When K3TaS4 in No. 217 is calculated with PBEsol, the average volume per atom is 28.3 A^3/atom. In experiments on K3TaS4 (Pnma), the volume is 29.71 Å³/atom (293 K, diffraction).
We ran WC on OsGe in No. 198 and found that its calculated band-gap energy is 0.34 eV.
When BaMgSe2O6 in R-3 is calculated with r2SCAN, the lowest zone-center optical phonon frequency (negative if imaginary) is 53.36 1/cm.
When Cd3AlB8 in No. 191 is calculated with PET-OMAD-S (machine-learned potential) (remark: without LO-TO splitting), the top zone-centre optical mode is 812 1/cm.
We ran HISS on ZrV5W2 in No. 139 and found that its calculated band-gap energy is 0.00 eV.
We ran LDA on ordered In0.25Al0.75Sb in No. 25 ([100] axis strained uniaxially by -1.6%) and found that its energy difference ΔE with respect to the unstrained lattice is 1.844 meV atom⁻¹ and its uniaxial stress (tension positive) is -1.231 GPa.
When CaMg3Se4 in Cm (at 2 GPa) is calculated with HSEsol, the calculated Eg (direct) is 2.715 eV.
We ran LDA on SiTe in No. 194 and found that its calculated band-gap energy is 0.00 eV. In the lab, SiTe (amorphous) shows an optical gap of 1.24 eV (mobility edge to mobility edge transition, pump-probe reflectivity).
We ran r2SCAN on NiB4 in No. 166 (+2% equibiaxial strain in (0001)) (remark: without LO-TO splitting) and found that its top zone-centre optical mode is 954 1/cm.
When Si3Ge2Sn in No. 119 is calculated with PBEsol on HSE06 bands with spin–orbit coupling, the directionally averaged hole mobility at 300 K is 4259 cm²/Vs, the basal-plane hole mobility at 300 K is 4393 cm²/Vs, the hole mobility along the c axis at 300 K is 3991 cm²/Vs, the hole mobility along the stress direction at 300 K is 3991 cm²/Vs and the mean hole mobility transverse to the applied stress at 300 K is 4393 cm²/Vs.
We ran HSE12s on TiNiAg in No. 107 and found that its average volume per atom is 14.5 A^3/atom.
When scheelite-type BaWO4 is calculated with HSE06+BSE, the Eb (lowest direct exciton) is 2.046 eV, the first bright exciton energy EX is 4.549 eV and the 589 nm refractive index with excitonic contributions included is 1.930. Experiment gives it a refractive index of 1.84 (tetragonal, at 1064 nm).
We ran LDA on HfTa3C4 in No. 65 and found that its formation energy from the elements is -0.80 eV atom⁻¹.
When delta′-Ti2N in I41/amd (-3% biaxial strain in the (100) plane, other dimensions held) is calculated with PBEsol (remark: without LO-TO splitting), the top zone-centre optical mode is 733 1/cm.
We ran WC on Ti3Co2Cu in No. 164 and found that its calculated band-gap energy is 0.00 eV.
We ran HISS on ordered CaSe0.25Te0.75 in No. 160 and found that its calculated Eg (direct) is 3.771 eV and its hole eff. mass (directional harmonic avg.) is 1.574 mₑ.
We ran MACE-MPA-0 (machine-learned potential) on Nb5Ga in No. 10 ([100] axis strained uniaxially by -1.5%) and found that its average volume per atom is 17.6 A^3/atom.
We ran PBEsol+DMFT on Fe3Ni4Ga in P4/mmm and found that its calculated band-gap energy is 0.00 eV.
When YAgHfS4 in No. 74 is calculated with r2SCAN, the average volume per atom is 23.4 A^3/atom.
When NiZrO3 in R-3 (+1.5% biaxial strain in the (10-10) plane) is calculated with r2SCAN, the maximum site-projected spin moment is 1.691 μB, the energy difference ΔE with respect to the unstrained lattice is 3.765 meV atom⁻¹ and the average of the two in-plane principal stresses (tension taken as positive) is 3.508 GPa.
We ran vdW-DF3-opt1 on TaNbTiN3 in No. 38 (remark: doubtful: it includes the strain energy of another functional's geometry) and found that its formation energy from the elements is -1.51 eV atom⁻¹.
We ran HSE03 on Rh in No. 194 and found that its density of states N(E) averaged over approximately EF ± 0.2 eV is 1.194 states/eV per atom and its average Fermi velocity is 4.421 10⁵ m/s.
We ran r2SCAN on TlTaF6 in No. 225 and found that its orientationally averaged electronic relative permittivity εr,∞ is 1.905, its direction-averaged n(0) is 1.380 and its extraordinary minus ordinary refractive index is 0.000.
When Ti2MoRu in No. 225 is calculated with LDA, the average volume per atom is 14.3 A^3/atom.